Calculated properties

Q: What does r²SCAN give for Ru2WO6 (space group P-421m)?
A: The shear modulus is 98 GPa and the Young's modulus is 263 GPa.

Task: estimate the r²SCAN result for MnTiGe (space group #189).
Answer: shear modulus 75 GPa and Young's modulus 185 GPa

Task: estimate the r²SCAN result for RuFeO4 (space group #30).
Answer: shear modulus 97 GPa and Young's modulus 253 GPa

Task: estimate the r²SCAN result for Fe3MnY4O12 (space group #14).
Answer: shear modulus 85 GPa and Young's modulus 223 GPa

Q: What does r2SCAN+rVV10 give for PO2 (space group #11)?
A: The shear modulus is 22 GPa and the Young's modulus is 55 GPa.

Q: What does r²SCAN give for Fe6Si2B (space group #189)?
A: The shear modulus is 105 GPa and the Young's modulus is 269 GPa.

Q: What does r2SCAN+U give for Co3Ni7Li10O20 (space group #12)?
A: The shear modulus is 82 GPa and the Young's modulus is 205 GPa.

Q: What does r²SCAN give for Ir2BaO6 (space group #162)?
A: The shear modulus is 33 GPa and the Young's modulus is 90 GPa.

Q: What does r²SCAN give for Ti5Si4 (space group #62)?
A: The shear modulus is 101 GPa and the Young's modulus is 248 GPa.
As measured, Ti5Si4 (P41212) has a Young's modulus of 241 GPa (polycrystal, nanoindentation at 50 mN).

Q: What does r²SCAN give for Al3RhFe2 (space group #12)?
A: The shear modulus is 80 GPa and the Young's modulus is 202 GPa.

Task: estimate the r²SCAN result for SnLu6Sr6Rb8Te7O42 (space group #148).
Answer: shear modulus 92 GPa and Young's modulus 227 GPa

Task: estimate the r2SCAN+rVV10 result for CsGa3Te8Cl12 (space group P1).
Answer: shear modulus 3 GPa and Young's modulus 9 GPa